Simulation summary

When copper at the nickel position (Cu<sub>Ni</sub>) in L12 MnNi<sub>3</sub> (site fraction 1/24) is calculated with DFT-r2SCAN, the unit cell dimension a is 3.552 angstrom, the avg. dopant–NN distance (12 neighbors) is 2.523 angstrom and the lattice volume change on a per-atom basis is 0.394 %.

When In<sub>3</sub>Ga<sub>3</sub>N<sub>2</sub>As<sub>4</sub> (Cm, #8) is calculated with DFT-r2SCAN, the unit cell dimension a is 6.737 angstrom, the length of lattice vector b is 11.71 angstrom and the unit-cell parameter c is 6.705 angstrom.

When Mg<sub>2</sub>ZnS<sub>2</sub>Se (I4mm, #107) is calculated with DFT-PBEsol, the unit cell dimension a is 3.705 angstrom, the unit-cell parameter c is 15.58 angstrom, the ρ<sub>calc</sub> is 3.992 g/cm³, the nearest-neighbor distance averaged over all atoms is 2.518 angstrom and the average distance d<sub>avg</sub> from Zn to the 6 nearest atoms is 2.597 angstrom.

When Ti2NbMo5 (I4/mmm) is calculated with DFT-r2SCAN, the unit cell dimension a is 6.327 angstrom and the unit-cell parameter c is 6.338 angstrom.

When silicon at the aluminum position (Si<sub>Al</sub>) in Au<sub>8</sub>Ag<sub>3</sub>Al<sub>2</sub> (Cmmm, #65) (site fraction 1/4) is calculated with DFT-r2SCAN, the unit cell dimension a is 7.643 angstrom, the length of lattice vector b is 15.00 angstrom, the unit-cell parameter c is 4.187 angstrom, the avg. dopant–NN distance (8 neighbors) is 2.570 angstrom and the lattice volume change on a per-atom basis is 0.377 %.

When Y substituting for In (4-fold site) in InTe (I4/mcm) (1 in 16) is calculated with DFT-PBEsol, the unit cell dimension a is 8.291 angstrom, the unit-cell parameter c is 7.128 angstrom, the avg. dopant–NN distance (4 neighbors) is 2.938 angstrom and the lattice volume change on a per-atom basis is 0.364 %.

When carbon at the nitrogen position (C<sub>N</sub>) (site 1 of 4) in Sc<sub>6</sub>GaN<sub>7</sub> (I4/mmm, #139) (14.3% C substitution) is calculated with DFT-r2SCAN, the unit cell dimension a is 3.191 angstrom, the unit-cell parameter c is 31.20 angstrom, the avg. dopant–NN distance (6 neighbors) is 2.246 angstrom and the lattice volume change on a per-atom basis is 1.805 %.

We ran DFT-r2SCAN on silicon at the arsenic position (Si<sub>As</sub>) (site 1 of 4) in Ga<sub>3</sub>AlAs<sub>4</sub> (P3m1, #156) (site fraction 1/16) and found that its unit cell dimension a is 3.990 angstrom, its unit-cell parameter c is 13.20 angstrom, its avg. dopant–NN distance (4 neighbors) is 2.396 angstrom and its lattice volume change on a per-atom basis is -0.266 %.

We ran DFT-r2SCAN on Cs<sub>2</sub>Pt<sub>3</sub>S<sub>4</sub> (Fmmm, #69) and found that its unit cell dimension a is 6.459 angstrom, its length of lattice vector b is 10.98 angstrom and its unit-cell parameter c is 13.93 angstrom. Experiment gives it a = 6.39, b = 10.86, c = 13.6 Å (diffraction, on the paper's own axes).

When V6RhCo (Pm-3) is calculated with DFT-r2SCAN, the unit cell dimension a is 4.685 angstrom.

We ran DFT-r2SCAN on bismuth at the phosphorus position (Bi<sub>P</sub>) (next to 3 Nb and 3 Ti) in TiNb<sub>3</sub>C<sub>2</sub>P<sub>2</sub> (P3m1, #156) (site fraction 1/8) and found that its unit cell dimension a is 3.292 angstrom, its unit-cell parameter c is 11.71 angstrom, its avg. dopant–NN distance (6 neighbors) is 2.725 angstrom and its lattice volume change on a per-atom basis is 2.740 %.

We ran DFT-r2SCAN on AgGaTe2 (I-42d) and found that its unit cell dimension a is 6.368 angstrom and its unit-cell parameter c is 12.12 angstrom. When it is measured, a = 6.32, c = 11.983 Å (chalcopyrite, 301 K, X-ray powder diffraction).